Calculated properties

According to TPSS, InYSc$_6$O$_{12}$ (R-3, No. 148) (remark: doubtful: it includes the strain energy of another functional's geometry) has a formation enthalpy of -3.31 eV/atom.
According to PBEsol, GaIr$_2$YCa (Imm2, No. 44) has a formation enthalpy of -0.68 eV/atom.
At the PBEsol level, Cr$_7$V (Pm-3, No. 200) shows a formation enthalpy of 0.08 eV/atom.
According to r2SCAN, Sn$_3$Mg$_3$S$_2$Se$_4$ (P-3m1, No. 164) has a formation enthalpy of -0.93 eV/atom.
According to r2SCAN, BaLi$_2$GeO$_4$ (I-42m, No. 121) has a formation enthalpy of -2.37 eV/atom.
According to PBEsol, SrBaB$_2$S$_5$ (P1, No. 1) has a formation enthalpy of -1.20 eV/atom.
At the HSE06 level, Al$_8$CoSc$_2$ (P4/mmm, No. 123) (remark: doubtful: it includes the strain energy of another functional's geometry) shows a formation enthalpy of -0.47 eV/atom.
According to TM, Ag2HgI4 (P-42m) has a formation enthalpy of -0.35 eV/atom.
According to optB88-vdW, FrRbCuAgTe2 (C2/m) (remark: doubtful: it includes the strain energy of another functional's geometry) has a formation enthalpy of -0.64 eV/atom.
At the HSE06 level, SnIrRuTi (I-4m2, No. 119) (remark: doubtful: it includes the strain energy of another functional's geometry) shows a formation enthalpy of -0.76 eV/atom.
At the vdW-DF3-opt2 level, NbB$_2$ (niobium diboride) (I4$_1$/amd, No. 141) shows a formation enthalpy of -0.73 eV/atom. Experimentally, NbB2 (P6/mmm) has a formation enthalpy of -247 kJ/mol (298 K, oxygen bomb calorimetry).
At the r2SCAN level, ZnTiF$_6$ (zinc fluorotitanate) (Fm-3m, No. 225) shows a formation enthalpy of -3.28 eV/atom.
At the PBEsol level, MgCu$_2$SiS$_2$Te$_2$ (Fmm2, No. 42) shows a formation enthalpy of -0.44 eV/atom.
At the HSE06+D3(BJ) level, TaBTe (R-3m) shows a formation enthalpy of -0.66 eV/atom.
At the TM level, MgIn$_2$S$_4$ (magnesium thioindate) (P-42m, No. 111) shows a formation enthalpy of -0.87 eV/atom.
According to r2SCAN-L, GaRh$_2$B$_2$ (I4/mmm, No. 139) has a formation enthalpy of -0.30 eV/atom.
According to r2SCAN+rVV10, CuNi (I4$_1$/amd, No. 141) (remark: doubtful: it includes the strain energy of another functional's geometry) has a formation enthalpy of 0.06 eV/atom.
At the OFR2 level, Cu$_3$MoTi$_4$ (P4/mmm, No. 123) (remark: doubtful: it includes the strain energy of another functional's geometry) shows a formation enthalpy of -0.10 eV/atom.
At the HSE06 level, MnCo2Ni2 (C2/m) (remark: doubtful) shows a formation enthalpy of -0.21 eV/atom.
According to PBEsol, Al4AsSb3 (P3m1) has a formation enthalpy of -0.16 eV/atom.
At the r2SCAN level, Al$_3$W$_8$B (P422, No. 89) shows a formation enthalpy of 0.11 eV/atom.
According to WC, Au$_2$K$_6$Se$_3$S (R3, No. 146) (remark: doubtful: it includes the strain energy of another functional's geometry) has a formation enthalpy of -0.95 eV/atom.
At the r2SCAN+SOC level, Mg2CdSc6Zn3 (Cmmm) (remark: doubtful: it includes the strain energy of another functional's geometry) shows a formation enthalpy of -0.29 eV/atom.
At the SCAN+rVV10 level, BiLaO$_2$Te (I4mm, No. 107) shows a formation enthalpy of -2.10 eV/atom.
According to LAK, ZnMg$_3$O$_4$ (P4/mmm, No. 123) has a formation enthalpy of -2.68 eV/atom.
At the r2SCAN+rVV10 level, Co4Al3Si (Im-3m) shows a formation enthalpy of -0.54 eV/atom.
At the r2SCAN level, AlAuNiZr (P-6m2, No. 187) shows a formation enthalpy of -0.63 eV/atom.
According to PET-OMAD-S (machine-learned potential), Ga$_4$PN$_2$Sb (R3m, No. 160) has a formation enthalpy of -0.16 eV/atom.
At the r2SCAN level, Mg4STe3 (Pmm2) shows a formation enthalpy of -1.18 eV/atom.
According to HSE06, CrHgF$_6$ (R-3, No. 148) has a formation enthalpy of -2.20 eV/atom.
According to r2SCAN-L, TaLi$_3$S$_3$Te (R3m, No. 160) has a formation enthalpy of -1.19 eV/atom.
At the HSE06 level, AlNiHf$_4$ (I422, No. 97) shows a formation enthalpy of -0.23 eV/atom.